Computed values

| formula | space group | lab value | theory | mean atomic volume [Å^3/atom] |
|---|---|---|---|---|
| Ga₂HgSe₂ | P-3m1 | - | HSE06+D3 | 25 |
| GeTe₃ | R-3m | - | vdW-DF3-opt2 | 29 |
| MgZn3O4 | Pm-3m | - | DFT-r2SCAN | 10 |
| HfNaS₂ | P6₃/mmc | - | rev-vdW-DF2 | 19 |
| Cu₂Hf₄Pt₄SbScSn₅Sr | P3m1 | - | DFT-r2SCAN | 22 |
| GeLi | Imma | GeLi (I41/a): volume 17.23 Å³/atom (293 K, diffraction) | DFT-r2SCAN | 17 |
| K2FeO4 | Pnma | - | r²SCAN+U | 16 |
| Bi₂CaMg₂ | P-3m1 | volume 29.57 Å³/atom (173 K, diffraction) | r²SCAN+rVV10 | 30 |
| ordered CuSn₀.₅Si₀.₅Se₂ | P3₁21 | - | r²SCANh | 24 |
| Pd3Au2Cd | P-3m1 | - | DFT-r2SCAN | 16 |
| Cu2MnTi2O8 | C2/m | - | r²SCAN+U | 11 |
| HfSiTi | Fmmm | - | DFT-r2SCAN | 17 |
| Be₂CoNi | I4/mmm | - | DFT-r2SCAN | 9 |
| BiLi₂MgPbSc | R3m | - | DFT-HSE06 | 26 |
| BeCl₂₄Li₂₂ | P-42m | - | DFT-r2SCAN | 21 |
| N₇Zr₈ | P4/mmm | - | DFT-r2SCAN | 13 |
| K₃NaO | Cmcm | - | DFT-r2SCAN | 43 |
| AuMgSb | P6₃mc | - | DFT-r2SCAN | 23 |
| Al₂AuLi | F-43m | - | DFT-r2SCAN | 15 |
| Sc₃Se₇Tb₄ | R-3m | - | DFT-r2SCAN | 22 |
| CoCu₂Pd | P-6m2 | - | DFT-r2SCAN | 12 |
| BiLiSr | Pnma | - | DFT-r2SCAN | 29 |
| F₂N₂Y₃ | R-3m | - | r²SCAN+D4 | 14 |
| BiLi₂SbSe₄ | Imma | - | r²SCAN+rVV10 | 23 |